First-principles data

Compound & Symmetry & Case & Theory & Result & experiment \\
\hline
ordered Sn$_{0.5}$Ge$_{0.5}$Te & R3m, rhombohedral & temperature: 900, bands: hse06, carriers: electrons, doping: 19 & AMSET without the carriers' screening of phonons (r²SCAN's bands fitted to HSE06's, with spin-orbit coupling) & polar optical phonon (POP) fraction of intrinsic electron scattering at 900 K 73 %; intrinsic electron–polar-phonon scattering rate at 900 K 52.6 per ps; electrical conductivity σ calculated with AMSET for 10¹⁹ cm⁻³ electron doping at 900 K 210 S/cm; n-type Seebeck coefficient S (10¹⁹ cm⁻³, 900 K, AMSET) -320 uV/K & - \\
zircon-type HfSiO$_{4}$ & - & temperature: 300 & DFT-HSE06 & lattice thermal conductivity along the c axis at 300 K (BTE, HSE06) 22.13 W m⁻¹ K⁻¹ & thermal conductivity = 13.3 W/(m K) (polycrystal, 97.6% dense, 303 K, laser flash and hot disk) \\
ordered Cs$_{2}$Ga$_{0.5}$Al$_{0.5}$Bi$_{2}$ & Pnma, orthorhombic & temperature: 300 & DFT-r2SCAN & largest eigenvalue of κ$_{lat}$ (r2SCAN, phonon BTE, T = 300 K) 0.38 W m⁻¹ K⁻¹; average lattice thermal conductivity κ$_{L}$ at 300 K without isotope scattering (Boltzmann transport equation, r2SCAN) 0.29 W m⁻¹ K⁻¹; fractional four-phonon contribution to the inverse lifetime of heat-carrying phonons at 300 K from Boltzmann transport theory at the r2SCAN level 12.3 %; MFP below which phonons contribute 50% of κ$_{lat}$ at 300 K (r²SCAN, BTE) 18.0 nm; phononic thermal conductivity κ$_{ph}$ parallel to the crystallographic a axis at 300 K from the BTE at the r2SCAN level 0.22 W m⁻¹ K⁻¹; κ$_{lat}$,b (300 K, BTE, r2SCAN) 0.26 W m⁻¹ K⁻¹ & - \\
Cu$_{7}$Be$_{6}$ & P4/m, tetragonal & (1 5 0) face & DFT-r2SCAN & surface energy σ 1.90 J m-2 & - \\